Simulation summary

Within a learned potential, on a structure that the potential relaxed and DFT didn't, BePtLuSi$_2$ [I4mm] is found to have a volume by a learned potential, on a structure that it relaxed and DFT didn't of 15.27 Å³ per atom, a formation energy by a learned potential, on a structure that it relaxed and DFT didn't of -0.647 eV per atom and an energy above rivals by a learned potential, on a structure that it relaxed and DFT didn't of 149 meV per atom.

NdRhSn$_{3}$ [No. 107] was studied in a learned potential, on a structure that the potential relaxed and DFT didn't, where its volume by a learned potential, on a structure that it relaxed and DFT didn't equals 23.82 Å³ per atom, its formation energy by a learned potential, on a structure that it relaxed and DFT didn't equals -0.642 eV per atom and its energy above rivals by a learned potential, on a structure that it relaxed and DFT didn't equals 90 meV per atom.

Ni3Be2Si [Cmcm] was studied in a learned potential, on a structure that the potential relaxed and DFT didn't, where its volume by a learned potential, on a structure that it relaxed and DFT didn't equals 9.50 Å³ per atom, its formation energy by a learned potential, on a structure that it relaxed and DFT didn't equals -0.495 eV per atom and its energy above rivals by a learned potential, on a structure that it relaxed and DFT didn't equals 5 meV per atom.

Ca5Ag3Si5 [Imm2] was studied in a learned potential, on a structure that the potential relaxed and DFT didn't, where its volume by a learned potential, on a structure that it relaxed and DFT didn't equals 22.27 Å³ per atom, its formation energy by a learned potential, on a structure that it relaxed and DFT didn't equals -0.378 eV per atom and its energy above rivals by a learned potential, on a structure that it relaxed and DFT didn't equals 50 meV per atom.

Within a learned potential, on a structure that the potential relaxed and DFT didn't, Al$_{13}$Hf$_2$Mg$_2$Lu$_3$ [P4/mmm] is found to have a volume by a learned potential, on a structure that it relaxed and DFT didn't of 18.21 Å³ per atom, a formation energy by a learned potential, on a structure that it relaxed and DFT didn't of -0.372 eV per atom and an energy above rivals by a learned potential, on a structure that it relaxed and DFT didn't of 42 meV per atom.

BaNiGe [Pnma] was studied in a learned potential, on a structure that the potential relaxed and DFT didn't, where its volume by a learned potential, on a structure that it relaxed and DFT didn't equals 24.69 Å³ per atom, its formation energy by a learned potential, on a structure that it relaxed and DFT didn't equals -0.534 eV per atom and its energy above rivals by a learned potential, on a structure that it relaxed and DFT didn't equals -28 meV per atom. When it is measured, the volume is 25.03 Å³/atom (293 K, diffraction).

Rh$_4$W$_2$K$_3$As$_6$ [I4/mmm] was studied in a learned potential, on a structure that the potential relaxed and DFT didn't, where its volume by a learned potential, on a structure that it relaxed and DFT didn't equals 21.11 Å³ per atom, its formation energy by a learned potential, on a structure that it relaxed and DFT didn't equals -0.449 eV per atom and its energy above rivals by a learned potential, on a structure that it relaxed and DFT didn't equals 62 meV per atom.

Within a learned potential, on a structure that the potential relaxed and DFT didn't, Ir3Ga [P63/mmc] is found to have a volume by a learned potential, on a structure that it relaxed and DFT didn't of 14.10 Å³ per atom, a formation energy by a learned potential, on a structure that it relaxed and DFT didn't of -0.091 eV per atom and an energy above rivals by a learned potential, on a structure that it relaxed and DFT didn't of 146 meV per atom.

Within a learned potential, on a structure that the potential relaxed and DFT didn't, Ga$_5$CuS$_8$ [F$\bar{4}$3m] is found to have a volume by a learned potential, on a structure that it relaxed and DFT didn't of 18.12 Å³ per atom, a formation energy by a learned potential, on a structure that it relaxed and DFT didn't of -0.749 eV per atom and an energy above rivals by a learned potential, on a structure that it relaxed and DFT didn't of 94 meV per atom.